Computed values

With DFT-r2SCAN, we obtain for a (102) slab of orthorhombic SnPt2Sb in #59 an E_surf of 0.88 J m⁻².
Calculations on tetragonal tricalcium aluminate in #139 with DFT-r2SCAN yield a volume per atom of 11.5 Å³/atom. In the lab, Ca3Al2O6 (Pm-3m) shows a volume of 13.43 Å³/atom (diffraction).
Calculations on the (001) surface of Sr5In3 in I4/mcm with RPBE yield a ΔE_N (RPBE) of -0.58 eV.
Calculations on a (011) slab of orthorhombic ordered Co3Ge0.5Si0.5 in #59 with DFT-r2SCAN yield an E_vac − EF of 4.50 eV.
With r²SCAN+rVV10, we obtain for rhombohedral GaIn3Zn3As4Te3 in #146 a calculated Eg^dir of 0.81 eV.
With DFT-r2SCAN, we obtain for Sc2Fe2RuAl in Cmcm a bulk elastic modulus of 123 GPa.
Calculations on hexagonal Ta3InSi6N12 in #189 with r²SCAN+rVV10 yield a ρ of 6.06 g/cc, an energy relative to the most stable decomposition products of 132 meV per atom, a cohesive energy of 6.34 eV per atom and a density of states at the Fermi level of 0.17 per eV per atom.
Calculations on the (102) surface of FeB-type LaSi in Pnma with r²SCAN+rVV10 yield an E_vac − EF of 3.19 eV.
Calculations on tetragonal Pb2Cu5Ni10V3 in #115 with DFT-r2SCAN yield a bulk elastic modulus of 108 GPa.
With DFT-r2SCAN, we obtain for Cd3(SH)S2Cl in C2/c an E_f of -0.77 eV per atom.
Calculations on rhombohedral Al18Zn5O32 in #160 with DFT-HSE06 yield a calculated Eg^dir of 5.14 eV, a ρ of 4.27 g/cc and an energy relative to the most stable decomposition products of 21 meV per atom.
Calculations on PrNi4Ru in Cmmm with DFT-r2SCAN yield a shear modulus of 62 GPa and a tensile modulus of 164 GPa.
Calculations on Zn3Ta2O8 in C2/c with DFT-HSE06 yield a total magnetic moment per atom of 0.00 μB/atom.
With DFT-r2SCAN, we obtain for cubic Ir2HgSe4 in #227 (elements: metals) a lowest antisite pair formation energy of 2.96 eV.
With DFT-HSE06, we obtain for cubic CaNa3OF3 in #221 a calculated VBM–CBM gap of 3.72 eV.
With PBE0, we obtain for monoclinic Hf7AlSr16O32 in #6 (remark: the magnetic order is undecided) a maximum local moment m_max of 0.54 Bohr magnetons and a saturation magnetization of 0.01 T.
Calculations on a (3-1-21) slab of rhombohedral Ta3TiO6 in #148 with DFT-r2SCAN yield an E_surf of 1.23 J m⁻².
With DFT-r2SCAN, we obtain for a (0001) slab of trigonal PtIrNbTiB5 in #164 an E_surf of 2.51 J m⁻².
With DFT-r2SCAN, we obtain for a (2-1-13) slab of rhombohedral Zr2Te3 in #148 a H2 adsorption energy ΔE_ads in the molecular state from r2SCAN of -0.19 eV.
Calculations on orthorhombic GaZnCd2SbTe3 in #31 with r²SCAN+rVV10 yield a bulk elastic modulus of 47 GPa.
Calculations on Ag3Ta4S8 in P63mc with DFT-r2SCAN yield a shear modulus of 37 GPa and a tensile modulus of 98 GPa.
With a search for surface states (r²SCAN), we obtain for cubic SnTe3O8 in #206 a calculated band gap of the surface at the semilocal level of 3.27 eV.
Calculations on La3Ni in Cmcm (no spin) with DFT-r2SCAN yield an E_f of -0.14 eV per atom. As measured, La3Ni (Pnma) has a formation enthalpy of -52.1 kJ/mol, or -0.135 eV/atom.
Calculations on a (100) slab of monoclinic Se2S in #5 with r²SCAN+rVV10 yield a valence band maximum below the vacuum level of 5.37 eV.